First-principles data

1. NiCo(11-20) surface [R-3m], slab thickness = 7.3 Å: DFT-LDA net magnetic moment μ 1.17 μB per atom
2. CoNiO4 [P2/m], sheet, 3 layers: HSE net magnetic moment μ 0.17 μB per atom
3. FeCrTe2(11-20) surface [P-3m1], slab thickness = 6.0 Å: DFT-LDA net magnetic moment μ 1.23 μB per atom
4. FeCo(11-20) surface [R-3m], slab thickness = 5.1 Å: GGA-PBE net magnetic moment μ 2.24 μB per atom
5. AlCuCo(110) surface [F-43m], slab thickness = 3.9 Å: GGA-PBE net magnetic moment μ 0.35 μB per atom
6. marcasite chromium diantimonide: GGA-PBE (remark: not the ground state) net magnetic moment μ 0.95 μB per atom [lab value: CrSb2 (I4/mcm): saturation moment per atom = 0.4 μB (saturation moment)]
7. L11 CoPt(11-20) surface, slab thickness = 8.1 Å: GGA-PBEsol net magnetic moment μ 1.17 μB per atom
8. B27 iron monoboride(001) surface, slab thickness = 5.9 Å: GGA-PBEsol net magnetic moment μ 0.87 μB per atom
9. diiron arsenide(100) surface [P4/nmm], slab thickness = 5.4 Å: GGA-PBEsol net magnetic moment μ 1.53 μB per atom
10. molybdenum, thin (110)-oriented layer, thickness ≈ 9 Å, Fe substituted for the outermost Mo: GGA-PBE net magnetic moment μ 1.26 μB per atom
11. Al2FeMn [P4/mmm]: DFT-LDA net magnetic moment μ 0.59 μB per atom [lab value: Al2FeMn (alloy, Pm-3m): saturation moment per atom = 0.4725 μB (5 K, vibrating sample magnetometry)]
12. delafossite CuEuO2: GGA-PBE net magnetic moment μ 1.50 μB per atom